First-principles data

* RaTiO3 (space group Pm-3m): PET-MAD-S 1.6 (machine-learned potential) V/N 13.3 Å³ per atom
* InGa$_{3}$Al$_{2}$P$_{6}$ (space group No. 25): GGA-PBEsol V/N 21.0 Å³ per atom
* ordered Cd$_{0.75}$Hg$_{0.25}$Te (space group No. 215): GGA-PBEsol V/N 34.2 Å³ per atom
* cubic Na$_{3}$Sb, uniaxial [001] strain of -1%: revM06 V/N 25.3 Å³ per atom [experiment: unstrained Na3Sb (P63/mmc): volume = 29.48 Å³/atom (diffraction)]
* LaYO$_{2}$H$_{2}$ (space group No. 115): MACE-MPA-0 (machine-learned potential) V/N 13.5 Å³ per atom
* InSc$_{2}$Zr (space group No. 123): PET-MAD-S 1.6 (machine-learned potential) V/N 23.1 Å³ per atom
* Ca$_{3}$PBr$_{3}$ (space group No. 221): GGA-PBEsol V/N 27.9 Å³ per atom
* PdGeS$_{3}$ (space group No. 12): optB88-vdW V/N 21.8 Å³ per atom
* Ga$_{3}$In$_{2}$N$_{4}$Sb (space group No. 44): HSE V/N 17.0 Å³ per atom
* MgSnHg$_{2}$S$_{4}$ (space group No. 121): HISS V/N 26.4 Å³ per atom
* Hf$_{2}$N$_{2}$O (space group No. 12): SevenNet-l3i5 (machine-learned potential) V/N 13.6 Å³ per atom
* TaWV2S8 (space group Pmm2), +0.8% biaxial strain in the (010) plane: rVV10 V/N 19.0 Å³ per atom
* Co3Si (space group Pm-3m), -0.75% biaxial strain in the (111) plane: HISS V/N 11.4 Å³ per atom
* Hg$_{2}$SnSiAs$_{4}$ (space group No. 82): HISS V/N 25.5 Å³ per atom
* Th$_{2}$N$_{2}$Se (space group No. 164), uniaxial [1$\bar{1}$00] strain of +1%: GGA-PBEsol V/N 19.8 Å³ per atom
* Ca$_{2}$SnF$_{8}$ (space group No. 12): SevenNet-0 (machine-learned potential) V/N 14.5 Å³ per atom
* Al$_{6}$Si$_{5}$ (space group No. 167), (0001) plane strained biaxially by -0.8%: MACE-MPA-0 (machine-learned potential) V/N 19.2 Å³ per atom
* InAl$_{2}$P$_{2}$N (space group No. 156): r²SCAN V/N 18.6 Å³ per atom
* Ta$_{2}$NbRu (space group No. 123), (100) plane strained biaxially by -2.25%: GGA-PBEsol V/N 16.0 Å³ per atom
* CaMgPH (space group No. 166), (11$\bar{2}$0) plane strained biaxially by -1%: GGA-PBEsol V/N 17.8 Å³ per atom
* SnCl$_{3}$ (space group No. 12), P = 4 GPa: rVV10 (remark: doubtful: the cells may differ in a second way, such as a distortion that only some of them made, so their differences needn't come from the stated change) V/N 24.9 Å³ per atom
* AlBN$_{2}$ (space group No. 31): r²SCAN V/N 8.0 Å³ per atom
* TaV2S5Se (space group P3m1): HSE06+D3(BJ) (remark: doubtful) V/N 17.3 Å³ per atom
* 2H-NbS$_{2}$ (space group No. 194), (0001) plane strained biaxially by +1.2%: GFN1-xTB (tight binding) (remark: doubtful: it relaxed to a cell whose proportions differ from the given one's by over 8%) V/N 15.9 Å³ per atom